First-principles data

Calculations on chalcopyrite AlCuTe₂ with an optimally tuned hybrid with spin-orbit coupling yield a computed bandgap of 2.20 eV. When it is measured, the band gap is 2.06 eV.
Calculations on the (001) surface of Cu6TaNbTe8 [P-4m2] with the study of adsorption in HSE06+D4 (starting from r2SCAN+rVV10's structures) (remark: on one of two sides that nearly tie) yield an O adsorption energy (HSE06+D4) of 1.35 eV, a S adsorption energy (HSE06+D4) of 0.36 eV and a difference in adsorption energies ΔE_ads(O) − ΔE_ads(S) from D4-corrected HSE06 of 0.986 eV.
Calculations on BiBa₄AsO [I4mm] with HSE06 yield a computed bandgap of 1.12 eV.
With r²SCAN, we obtain for CoHfAs [P4/nmm] a compression modulus of 176 GPa.
With r²SCAN, we obtain for the (21-30) face of Cu₂Ni₃Tb [P6/mmm] (nonmagnetic calculation) a surface energy σ of 1.98 J/m2.
Calculations on MoCu₇Lu₂₄O₄₈ [P1] with r2SCAN+U yield a density ρ of 9.29 g/cm^3 and an energy above the lowest-energy combination of other phases of 58 meV atom⁻¹.
With r²SCAN, we obtain for the (101) face of MoNiSr₂O₆ [I4/m] a surface energy σ of 1.17 J/m2.
With r2SCAN+rVV10, we obtain for Sc3GaN4 [Pm-3m] a compression modulus of 215 GPa.
Calculations on the (112) face of Zn₃Dy₅ [I4/mcm] with r²SCAN yield a WF of 3.04 eV.
Calculations on the (01-15) face of AlZn₄ [R-3m] with r²SCAN yield a surface energy σ of 0.60 J/m2.
With HSE06, we obtain for PdLaI [P-3m1] an average volume per atom of 35.2 Å³/atom.
With r²SCAN, we obtain for Fe₉Cu₁₆Si₇Se₃₂ [C2] an E_form of -0.37 eV atom⁻¹.
With HSE06+D3, we obtain for InGeSe₃ [P-31m] an average volume per atom of 24.3 Å³/atom.
With r²SCAN, we obtain for the (100) face of Bi₈AuPd₈Y₇ [F-43m] a surface energy σ of 0.91 J/m2.
With HSE06, we obtain for K3SbTe3 [P213] a computed bandgap of 2.39 eV.
Calculations on the (102) face of tetragonal Heusler SnFeRh₂ with r²SCAN yield a WF of 4.42 eV.